Simulation summary

Compound; Symmetry; System; Method; Remark; Result; lab value
Mg2SnPBr3; P4/mmm; -; LDA; -; "crystallographic density Dx 4.290 g/cc; mean nearest-neighbour distance 2.754 Å; unit cell dimension a 5.552 Å; c 5.501 Å; average of the 4 shortest interatomic distances from the Br site 2.767 Å"; -
RuPd2Ni3Si3; Amm2; -1.5% biaxial strain in the (001) plane; PBEsol; -; average volume per atom 12.1 Å³/atom; -
Lu2CuGa8; P4/mmm; -; PW91; -; average volume per atom 18.3 Å³/atom; -
Ca2IrMnO6; P21/c; -; PBE+U; -; "unit cell dimension a 5.453 Å; lattice parameter b 5.689 Å; c 9.338 Å; lattice parameter β (conventional cell) 125.2 deg"; -
KLuSTe; R3m; on the lattice of KLaSTe; PBE; without LO-TO splitting; highest optical phonon frequency at Γ 185 cm^-1; -
Li3Fe3PdO8; R-3m; +1.6% biaxial strain in the (0001) plane, other dimensions held; LDA; -; "near-Fermi-level density of states (DOS, window half-width ≈ 0.4 eV) 0.606 states/eV per atom; electron spin polarization in an energy window around EF -10.06 %; maximum local spin moment 3.824 μB"; -
Ti2TaVSi8; C222; -; PET-MAD-S 1.6 (machine-learned potential); -; formation energy from the elements -0.49 eV/atom; -
MoPtSi; F-43m; -; MACE-MPA-0 (machine-learned potential); -; "G_Hill 18.51 GPa; Hill-averaged Young's modulus 53.97 GPa; second-order elastic constant C11 218.7 GPa; second-order elastic constant C12 209.9 GPa; second-order elastic constant C44 42.86 GPa; Poisson's ratio νH in the Hill approximation 0.458"; -
BaAuFeAs2; F222; -; RPBE; -; calculated band-gap energy 0.00 eV; -
ZrVF6; Fm-3m; -; r2SCAN; -; "unit cell dimension a 8.147 Å; crystallographic density Dx 3.147 g/cc; mean nearest-neighbour distance 2.023 Å"; a = 8.121 Å (diffraction)
Ag2InAlO4; P-1; P-1 order; PBE; -; "crystallographic density Dx 6.604 g/cc; mean nearest-neighbour distance 2.025 Å; unit cell dimension a 6.308 Å; lattice parameter b 6.508 Å; c 8.198 Å"; -
Cs4SnPCl3; P-6m2; -; PBE; doubtful; near-Fermi-level density of states (DOS, window half-width ≈ 0.2 eV) 0.198 states/eV per atom; -
NbCu; R-3m; -; rSCAN; -; calculated band-gap energy 0.00 eV; -
NiRu; P4/mmm; -; WC; -; average volume per atom 12.0 Å³/atom; -
AuBS2; I-42d; -; PBE; -; hole effective mass mh* harmonically averaged over directions 0.623 mₑ; -
MgPbO2; P4/nmm; -1.6% uniaxial strain along [001]; PBEsol; -; "lowest zone-center optical phonon frequency (negative if imaginary) -93.54 cm^-1; average high-frequency dielectric constant 4.504"; -